First-principles data

Crystal & Space group & System & Method & Remark & Result & measured \\
\hline
(10-10) hexagonal Sc-Co-Ga-Sn compound Sc3CoGa3Sn2 surface & P-62m & 18.0 Å thick film & MACE-MPA-0 (machine-learned potential) & - & surface energy per unit area 0.87 J/m2 & - \\
vanadium tantalum carbide (VTaC2) & - & (100)-oriented film, ≈13 Å thick, V → W substitution at the outermost V sites & DFT-HSE06 & - & electronic DOS in a window of about ±0.2 eV centered on the Fermi energy 0.348 states/eV per atom & - \\
Zn3Ta2O8 & C2/c & S substituting for O (site 4 of 4), 1 in 16 & r2SCAN+D3(BJ)-ATM & - & substitution energy 2.81 eV & - \\
(010) monoclinic Rb2HOCl surface & P21/m & 8.8 Å thick film & SevenNet-l3i5 (machine-learned potential) & - & surface energy per unit area 0.19 J/m2 & - \\
monoclinic CrTe2I & C2/m & neutral I_{Te} defect (next to 1 Cr and 2 Te), 24 atoms/cell & r2SCAN+D3(BJ) & - & mean radial displacement of the defect's first coordination shell (positive outward) 0.129 Å; maximum host-atom displacement Δr_max 0.438 Å & - \\
cubic Ru-Sn compound Ru3Sn7 & Im-3m & Sb_{Sn} defect (4-fold site), 1 in every 28 substituted & OFR2 & doubtful: it includes the strain energy of another functional's geometry & substitution energy -0.19 eV & - \\
monoclinic Zn6S2SeTe3 & Cm & neutral Se_{Te} defect (site 2 of 3), 36-atom supercell, elemental reference states & DFT-PBEsol & - & E_form -0.58 eV & - \\
rhombohedral yttrium scandium aluminum nitride (YScAl2N4) & R3m & - & vdW-DF3-opt1 & - & computed VBM–CBM gap 0.32 eV & - \\
orthorhombic cesium rubidium palladium selenide (CsRbPdSe2) & Imm2 & (100)-oriented surface, 15.3 Å thick film & TASK & - & CBM depth below vacuum 1.89 eV & - \\
Cu2ZnSiS3Se & Cm & - & DFT-r2SCAN & - & average volume per atom 18.6 Å^3/atom & - \\
VPt3 & Pm-3m & Mg substituting for Pt, 8.33% Mg & DFT-PBEsol & - & lattice constant a 3.877 Å; avg. dopant–NN distance (12 neighbors) 2.755 Å; atomic volume change ΔΩ/Ω0 0.610 % & - \\
monoclinic Zr8NO3 & C2/m & neutral V_{O} defect (site 1 of 2), 36 atoms/cell & DFT (LDA) & - & electronic DOS in a window of about ±0.4 eV centered on the Fermi energy 0.595 states/eV per atom & - \\
211 MAX phase Ta2AlC & - & In_{Ta} defect, 1 in every 16 substituted & r2SCAN+SOC & - & electronic DOS in a window of about ±0.4 eV centered on the Fermi energy 0.282 states/eV per atom & - \\
triclinic Sc-Hf-Ir-Pd compound Sc14Hf14Ir19Pd2 & P1 & far configuration & DFT-HSE06 & doubtful: it includes the strain energy of another functional's geometry & E(pair) − E(isolated defects) 0.007 eV & - \\
tetragonal Zr-Zn-Ga compound Zr4ZnGa & I422 & neutral Zn_{i} defect, 24-atom supercell, elemental reference states & PET-OMat-S (machine-learned potential) & - & E_form 1.73 eV & - \\
monoclinic lead selenide (Pb6Se5) & C2/m & (010)-oriented surface, 12.6 Å thick film & DFT-HSE06 & - & computed VBM–CBM gap 0.49 eV & - \\
Ta3V7Ge6 & P-62m & neutral Ta-on-V antisite (5-fold site), 32-atom cell, from the pure elements & AM05 & doubtful: it includes the strain energy of another functional's geometry & E_form -0.20 eV & - \\
(100) tetragonal Ca-Ga-Al compound Ca6GaAl surface & I4/mmm & 7.9 Å thick film & HISS & doubtful: it includes the strain energy of another functional's geometry & surface energy per unit area 0.56 J/m2 & - \\
monoclinic Hf2TiSnS4Se4 & C2/m & - & rev-vdW-DF2 & - & E_f -1.16 eV/atom & - \\
orthorhombic hafnium aluminum silicide (Hf2AlSi2) & Immm & (100)-oriented surface, 3.8 Å thick film & DFT-r2SCAN & - & average nearest-neighbor distance 2.560 Å; slab thickness d between the centres of the outermost atoms 2.579 Å; shortest interatomic distance d_min 2.432 Å & - \\
Ag2CdSiS4 & I-42m & (100) surface, 11.0 Å film & DFT-HSE06 & - & computed Eg (direct) 2.111 eV & bulk Ag2CdSiS4 (Pmn21): band gap 2.56 eV (powder, diffuse reflectance) \\
orthorhombic PtSi & Pnma & (110) surface, 6.1 Å film & DFT-HSE06 & doubtful: it includes the strain energy of another functional's geometry & surface energy per unit area 1.62 J/m2 & - \\
CdZnPb2As4 & I-4 & - & PET-OMAD-S (machine-learned potential) & - & average volume per atom 27.8 Å^3/atom & - \\
tetragonal tantalum titanium vanadium carbide (Ta3TiVC5) & I4mm & (110)-oriented surface, 8.7 Å thick film & OFR2 & - & computed VBM–CBM gap 0.00 eV & - \\